Simulation summary

Compound, Symmetry, Case, Functional, Remark, Result, measured
elemental silver (Ag), -, +1% uniaxial strain along [001], PBE, -, ρ 10.05 g/cc; avg. NN distance r_NN 2.917 Å; minimum first-shell distance around Ag 2.917 Å; longest Ag–X distance (X = first-shell neighbor) 2.939 Å; average Poisson strain -0.448 %, unstrained Ag (Fm-3m): density 10490 kg/m³ (>99% pure)
InAlAsBi, "P3m1, #156", -, LDA, -, K_0 50 GPa, -
SiGe, P3m1, -, GFN1-xTB (tight binding), -, atomic volume 23.0 A^3/atom, -
ZrSn2HfO8, "I-4, #82", -, PBE, -, ρ 7.517 g/cc; avg. NN distance r_NN 2.028 Å; lattice constant a 5.121 Å; lattice constant c 10.70 Å; mean Hf-site bond distance (CN = 4) 2.129 Å, -
parascandolaite (potassium magnesium trifluoride), -, -, PBEsol, -, formation enthalpy -3.32 eV per atom, -
BaSrHfZrO6, Pmmm, +1% uniaxial strain along [001], r2SCAN, -, theoretical minimum direct band gap 4.002 eV, -
Y3Sc4InN8, "Pm, #6", -, MACE-MPA-0 (machine-learned potential), -, K_0 177 GPa, -
bismuth trioxide (Bi2O3), "Fd-3m, #227", -, SevenNet-l3i5+D3(BJ) (machine-learned potential), -, atomic volume 17.4 A^3/atom, Bi2O3 (P-421c): volume 16.91 Å³/atom (diffraction)
MgCd3Zn3O7, "Cm, #8", -, MACE-MPA-0 (machine-learned potential), -, min. optical phonon freq. at Γ (imag. as negative) 50.39 cm^-1, -
Co6PbSb, "P4/mmm, #123", -, vdW-DF2, doubtful: it includes the strain energy of another functional's geometry, formation enthalpy 0.66 eV per atom, -
GeSi5N8, "Pm, #6", +1.5% biaxial strain in the (001) plane, PBEsol, -, strain energy 6.393 meV per atom; half-trace of the in-plane stress tensor (compression negative) 6.338 GPa, -
LiSbBr4, R-3m, -, vdW-DF-C09, without LO-TO splitting, highest-frequency Γ mode without LO–TO splitting 258 cm^-1, -
NaCuVN2, "P-4m2, #115", -, PET-OMat-S (machine-learned potential), -, formation enthalpy -0.29 eV per atom, -
NbW, "Pm-3m, #221", -, PBEsol, -, "near-Fermi-level density of states (DOS, window half-width ≈ 0.2 eV) 0.569 states/eV per atom; Fermi velocity averaged over the Fermi surface 8.360 10⁵ m/s", -
Rb4CdNi3F12, "R-3m, #166", -, PBE+U, -, atomic volume 16.3 A^3/atom, -
barium calcium tungsten oxide (Ba2CaWO6), "I4/m, #87", +1.2% biaxial strain in the (110) plane, PBE, -, atomic volume 15.4 A^3/atom, unstrained Ba2CaWO6 (I4/m): volume 14.81 Å³/atom (diffraction)